Task: estimate the PBE result for Al2FeLa3O9 in P4/mmm, no. 123.
Answer: net magnetization 0.16 Bohr magnetons per atom

Task: estimate the PBE result for FeLiPO4 in I-4, no. 82 (ferromagnetic (001) sheets with alternating magnetization).
Answer: net magnetization 0.00 Bohr magnetons per atom
Measurements on FeLiPO4 (orthorhombic olivine, Pnma) find a saturation moment per atom of 0.6286 μB (single crystal, in a saturating field, 5 K, pulsed-field magnetization).

Task: estimate the PBEsol result for ordered Ba0.5Sr0.5RuO3 in Imm2, no. 44 (uniaxial [010] strain of -1.5%).
Answer: net magnetization 0.33 Bohr magnetons per atom

Task: estimate the PBE+U result for PdMnF4 in I4/mcm, no. 140.
Answer: net magnetization 0.00 Bohr magnetons per atom

Task: estimate the PBEsol result for Mn2Pd3Ag3 in I4mm.
Answer: net magnetization 1.10 Bohr magnetons per atom

Q: What does r2SCAN give for Co2PI in P-6m2, no. 187 (constrained to the Mn2PI lattice)?
A: The net magnetization is 1.00 Bohr magnetons per atom.

Task: estimate the PBE result for Ni6FeMn in P4/mmm, no. 123.
Answer: net magnetization 1.21 Bohr magnetons per atom

Q: What does WC give for Co3Rh in Cmmm, no. 65?
A: The net magnetization is 1.41 Bohr magnetons per atom.

Task: estimate the PBE result for PtFe in R-3m, no. 166.
Answer: net magnetization 1.58 Bohr magnetons per atom
In experiments on PtFe (L1_0, P4/mmm), the saturation moment per atom is 1.7 μB (approximate value, magnetometry).

Q: What does PBEsol give for PdCoFe in P3m1, no. 156 (uniaxial strain ∥ [0001]: +2%, transverse dimensions constant)?
A: The net magnetization is 1.57 Bohr magnetons per atom.

Q: What does RPBE give for InMn2BiO6 in R3, no. 146?
A: The net magnetization is 0.80 Bohr magnetons per atom.

Q: What does PBE+U give for HfNiRbO4 in Imm2, no. 44?
A: The net magnetization is 0.00 Bohr magnetons per atom.

Q: What does RPBE give for CaFe2As2 in I4/mmm (on the lattice of CaPd2As2)?
A: The net magnetization is 0.62 Bohr magnetons per atom.

Q: What does PBE+U give for Ga8ZnAg2Gd3 in Immm, no. 71?
A: The net magnetization is 1.55 Bohr magnetons per atom.

Q: What does PBEsol give for ordered MnP0.5As0.5 in Pmn21, no. 31 (+3% biaxial strain in (001), no Poisson relaxation)?
A: The net magnetization is 0.82 Bohr magnetons per atom.

Q: What does PBEsol give for β-MnO2 in P42/mnm (+1.2% biaxial strain in the (001) plane)?
A: The net magnetization is 0.00 Bohr magnetons per atom.